Computed values

[r²SCAN] Nb5Se4 in I4/m, -0.75% uniaxial strain along [100]: lattice constant c = 3.452 Å, density = 7.612 g/cm³, mean distance to the nearest neighbour = 2.637 Å, shortest distance from Nb to its first shell of neighbours = 2.603 Å, longest distance from Nb to its first shell of neighbours = 2.884 Å, mean transverse strain = 0.298 % [observed: unstrained Nb5Se4 (I4/m): c = 3.452 Å (298 K, powder X-ray diffraction)]
[r²SCAN] Ru₂NiCuAl₂ in P4mm, -1% uniaxial strain along [100]: lattice constant c = 17.30 Å, density = 8.343 g/cm³, mean distance to the nearest neighbour = 2.523 Å, shortest distance from Ni to its first shell of neighbours = 2.463 Å, longest distance from Ni to its first shell of neighbours = 2.972 Å, mean transverse strain = 0.383 %
[r²SCAN] V₂WO₈ in Cmm2 (remark: doubtful: two programs disagree under PBEsol): lattice constant c = 3.972 Å, shortest distance from V to its first shell of neighbours = 1.602 Å
[HSE] delafossite LaCuO2 in R-3m, +1.5% biaxial strain in the (11-20) plane: lattice constant c = 17.29 Å, density = 5.290 g/cm³, mean distance to the nearest neighbour = 1.979 Å, shortest distance from Cu to its first shell of neighbours = 1.824 Å, longest distance from Cu to its first shell of neighbours = 1.824 Å, strain normal to the (11-20) plane = -1.230 % [observed: unstrained LaCuO2 (delafossite, R-3m): a = 3.833, c = 17.092 Å]
[r²SCAN] ordered PbS₀.₂Te₀.₈ in R-3m, +0.75% biaxial strain in the (11-20) plane: lattice constant c = 55.96 Å, density = 7.849 g/cm³, mean distance to the nearest neighbour = 3.191 Å, shortest distance from S to its first shell of neighbours = 3.045 Å, longest distance from S to its first shell of neighbours = 3.090 Å, strain normal to the (11-20) plane = -0.542 %
[HSE] Ca4Hf3O10 in I4/mmm (remark: doubtful: two programs disagree under PBEsol): lattice constant c = 28.19 Å
[r²SCAN] VO in R-3m, started as R-3m (remark: doubtful): lattice constant c = 8.629 Å
[HSE] LiGaCl4 in I-4, at 2 GPa (remark: doubtful: two programs disagree under PBEsol): lattice constant c = 10.24 Å, mean distance to the nearest neighbour = 2.203 Å, shortest distance from Ga to its first shell of neighbours = 2.179 Å, longest distance from Ga to its first shell of neighbours = 2.179 Å, change in volume = -19.60 %
[GGA-PBEsol] Co₅In₂Ni in R3m, -2% biaxial strain in the (10-10) plane: lattice constant c = 47.51 Å, density = 9.369 g/cm³, mean distance to the nearest neighbour = 2.448 Å, shortest distance from Co to its first shell of neighbours = 2.360 Å, longest distance from Co to its first shell of neighbours = 2.779 Å, strain normal to the (10-10) plane = 2.651 %
[r²SCAN] V6Ga2C in I4/mmm, +1.5% biaxial strain in the (100) plane: lattice constant c = 7.046 Å, density = 6.588 g/cm³, mean distance to the nearest neighbour = 2.161 Å, shortest distance from C to its first shell of neighbours = 1.984 Å, longest distance from C to its first shell of neighbours = 2.037 Å
[r²SCAN] Nb₄ZrFe₅ in P4/mmm, at 6 GPa (remark: doubtful: two programs disagree under PBEsol): lattice constant c = 15.40 Å
[r²SCAN] BaNiTe₂O₈ in R-3 (remark: doubtful: two programs disagree under PBEsol): lattice constant c = 22.66 Å, mean distance from the Te site to its 4 nearest neighbours = 1.834 Å
[GGA-PBEsol] RbLiSe in P4/nmm, +1.2% uniaxial strain along [100]: lattice constant c = 7.402 Å, density = 3.656 g/cm³, mean distance to the nearest neighbour = 2.890 Å, shortest distance from Rb to its first shell of neighbours = 3.387 Å, longest distance from Rb to its first shell of neighbours = 4.033 Å, mean transverse strain = -0.293 %
[r²SCAN] RuTaO₄ in P2/c (remark: doubtful): lattice constant c = 5.040 Å
[GGA-PBEsol] VMn2Ge in P4/mmm, -1.2% biaxial strain in the (100) plane: lattice constant c = 2.910 Å, density = 8.491 g/cm³, mean distance to the nearest neighbour = 2.440 Å, shortest distance from Ge to its first shell of neighbours = 2.440 Å, longest distance from Ge to its first shell of neighbours = 2.475 Å, strain normal to the (100) plane = 1.015 %
[r²SCAN] Zr₂Pd₂InP in I-42d, +2.25% biaxial strain in the (100) plane: lattice constant c = 12.79 Å, density = 7.387 g/cm³, mean distance to the nearest neighbour = 2.670 Å, shortest distance from Pd to its first shell of neighbours = 2.634 Å, longest distance from Pd to its first shell of neighbours = 2.781 Å, strain normal to the (100) plane = -2.321 %